First-principles data

Formula, Space group, System, experiment, Functional, Remark, Result
Mg3SSe2 (10-10) surface, "P-3m1, no. 164", 13.1 Å slab, -, PET-OMat-S+D3(BJ) (machine-learned potential), -, surface energy σ 1.36 J m⁻²
RhGe, Pnma, -, "formation enthalpy -113.8 kJ/mol, or -0.5897 eV/atom (direct synthesis calorimetry)", AM05, doubtful: it includes the strain energy of another functional's geometry, ΔE_f -0.52 eV atom⁻¹
Bi2Te2Se, "R-3m, no. 166", "selenium-site antimony, 14.3% Sb-doped, at a (0001) biaxial strain of -1% (ordered structure's axes)", -, PBE+D3(BJ), doubtful, c-axis length 29.94 Å
B3 aluminum arsenide, -, -, "band gap 2.15 eV (zinc blende, 300 K, indirect)", HSE06+D3(BJ), -, calculated width of the largest electronic gap close to E_F 2.122 eV; calculated energy of the lowest unoccupied state relative to the highest occupied state 2.122 eV
AuPt, P4/mmm, "(110) surface, 7.9 Å film", "bulk Au0.5Pt0.5 (alloy): band gap 0 eV (metallic, no gap)", AM05, -, calculated E_g 0.00 eV
SnGe, F-43m, "(110) surface, 10.8 Å film, hydrogen-capped", -, PBE+D3(BJ), -, surface formation energy with respect to the bulk and H2 molecules 0.569 J m⁻²
SnMoS4, Pmmn, -, -, PBE+D3(BJ), -, DOS within ~0.4 eV of E_F 0.368 states/eV per atom
Nb2Ti2C3N, "I4/mmm, no. 139", -, -, MACE-MPA-0 (machine-learned potential), -, polycrystalline shear modulus in the Voigt-Reuss-Hill approximation 184.9 GPa; Hill-averaged Young's modulus 458.6 GPa; Γ-point frequency of the computational cell's topmost phonon branch 666.7 cm^-1; NbTiN2–NbTiC2 mixing energy (P4/mmm endmembers as reference) -42.38 meV/atom; Poisson's ratio (Voigt–Reuss–Hill average) 0.240; longitudinal acoustic velocity (polycrystalline average) 9.142 km/s